First-principles data

At the PET-OMAD-S (machine-learned potential) level, trigonal AlGa$_2$Ni$_2$ (P-3m1) shows a lowest optical phonon at the zone centre (negative if imaginary) of 144.7 cm⁻¹. At the DFT (r2SCAN) level, Mg5PdAl (P4/mmm) shows a volume of 20.4 Å³/atom. According to DFT (r2SCAN), hexagonal VZrB$_4$ (P6/mmm) (1 + 1 superlattice) has a volume of 9.0 Å³/atom. According to DFT-PBEsol, Ag2InGaS4 (I-42m) (remark: doubtful: two programs disagree under PBEsol) has a lattice thermal conductivity along the c axis at 300 K of 1.242 W/(m K). According to DFT (r2SCAN), hexagonal AlSH (P-6m2) has a volume of 11.0 Å³/atom. According to DFT-PBEsol, NbV2C (Cmcm) (remark: without LO-TO splitting) has a highest zone-center phonon frequency of 574 cm-1. At the HSEsol+SOC level, monoclinic InAuSe$_4$ (C2/m) shows a volume of 23.5 Å³/atom. According to DFT (r2SCAN), rhombohedral ordered Cd$_{0.4}$Hg$_{0.6}$Te (R3m) has a volume of 35.4 Å³/atom. According to DFT-PBEsol, tetragonal Zn$_2$La$_4$O (I4/mmm) has a volume of 25.8 Å³/atom. According to MACE-MPA-0 (machine-learned potential), tetragonal MnCdP (P4/nmm) (remark: doubtful: it relaxed to a cell whose proportions differ from the given one's by over 8%) has an elastic constant C44 of 9.00 GPa, a Poisson's ratio (Hill average) of 0.390, a longitudinal speed of sound in a polycrystal of 3.730 km/s, a transverse speed of sound in a polycrystal of 1.583 km/s and an elastic Debye temperature of 213.1 K. According to optB88-vdW, tetragonal Al$_2$Ga$_2$PbBaSe$_8$ (P422) has a volume of 28.8 Å³/atom. According to PET-MAD-S 1.6+D3(BJ) (machine-learned potential), trigonal AsSeCl (P3m1) (at 2 GPa) (remark: without LO-TO splitting) has a highest zone-center phonon frequency of 286 cm-1. According to hybrid DFT (HSE06), TiAgAl2 (P4/mmm) (remark: doubtful: it includes the strain energy of another functional's geometry) has a formation energy of -0.29 eV/atom. According to DFT-PBEsol, tetragonal MoCs$_2$OBr$_5$ (I4mm) (-1.5% biaxial strain in the (001) plane) has a lowest optical phonon at the zone centre (negative if imaginary) of 10.08 cm⁻¹. At the LAK level, tetragonal InLuP$_2$O$_8$ (I-4m2) shows a computed band gap of 4.38 eV. According to rigid-ion Morse (force field), rhombohedral ZnSrO$_2$ (R-3m) (+2.4% biaxial strain in the (0001) plane, other dimensions held) (remark: doubtful: it relaxed to a cell whose proportions differ from the given one's by over 8%) has an energy relative to the unstrained cell of 5.035 meV/atom and a mean in-plane stress, positive in tension of 1.628 GPa. According to DFT-PBEsol, tetragonal CuRhZrSi$_2$ (I-4m2) has a computed band gap of 0.00 eV. At the DFT (LDA) level, orthorhombic Ga$_2$InRu$_6$Nb$_3$ (Immm) (remark: doubtful: it includes the strain energy of another functional's geometry) shows an energy of mixing from NbRu2Ga and NbRu2In in the Fm-3m structure of 8.486 meV/atom. According to DFT (LDA), monoclinic AlSc$_2$N$_3$ (P2/m) has a volume of 10.0 Å³/atom. According to r2SCAN+rVV10, Sr3PbO4 (Amm2) has a mean distance from Sr to its 4 nearest neighbours of 2.574 Å. Measurements on TiS (R-3m) find a volume of 14.86 Å³/atom (diffraction). At the PET-OMat-S (machine-learned potential) level, hexagonal TiS (P-6m2) shows a volume of 14.9 Å³/atom. At the DFT-PBEsol level, tetragonal BiAgOTe (P4/nmm) (+0.75% shear strain between [001] and [110]) shows an energy relative to the unstrained cell of 0.126 meV/atom, a shear stress of 0.264 GPa and a density of states within about 0.2 eV of the Fermi level of 0.061 states/eV per atom. At the DFT (r2SCAN) level, tetragonal Ga$_2$In$_2$Ba (I4/mmm) (at 2 GPa) shows a lattice constant a of 4.724 Å, a lattice constant c of 11.17 Å, a density of 6.749 g/cm³, a mean distance to the nearest neighbour of 2.844 Å, a shortest distance from Ba to its first shell of neighbours of 3.568 Å and a longest distance from Ba to its first shell of neighbours of 3.657 Å. At the DFT (r2SCAN) level, tetragonal ZnAgAsO$_4$ (I-4) shows a volume of 14.6 Å³/atom.